formula  space group  theory  result  experimental value
(001)-oriented TiNi6Cu surface  P4/mmm  r²SCAN  surface energy 2.54 J/m²  -
BaGeS3  P2_1/c  r²SCAN  formation energy per atom -1.30 eV per atom  -
In4Bi3As  P-43m  r2SCAN+rVV10  volume 35.2 Å³/atom  -
(0001)-oriented CsScW2O8 surface  P-3m1  r2SCAN+rVV10  ionization energy 6.65 eV  -
Sr3YIr8  P-4m2  r²SCAN  principal plasma energy ratio ħω_p,mid/ħω_p,max 1; total solar absorptance of a smooth, flat surface 33 %; T_vis (daylight, 10 nm thick film) 16 %; localised surface plasmon Q factor (−ε1/ε2) for 633 nm light 0.47; reflectance R at λ = 633 nm 70 %; reflectance difference between polarizations at 633 nm 1 points  -
FeTi2(PO4)3  R-3c  r2SCAN+U  calculated smallest direct gap 0.29 eV  -
InAl2P3  Cc  r2SCAN+rVV10  volume 21.9 Å³/atom  -
alpha-MnMoO4  C2/m  harmonic phonons (r2SCAN+U+rVV10, with PBEsol+U's Born charges)  r2SCAN+U frequency of the lowest zone-center optical mode (imaginary reported as negative) -24 cm-1; highest Γ-point phonon frequency without LO-TO splitting (r2SCAN+U) 953 cm-1; lowest phonon frequency at cell-doubling wave vectors (r2SCAN+U, negative if imaginary) -56 cm-1; lowest phonon frequency ω_min in r2SCAN+U (negative if imaginary, otherwise set to 0) -56 cm-1; highest r2SCAN+U phonon frequency 989 cm-1  highest zone-centre phonon 944 cm⁻¹ (powder, Raman spectroscopy)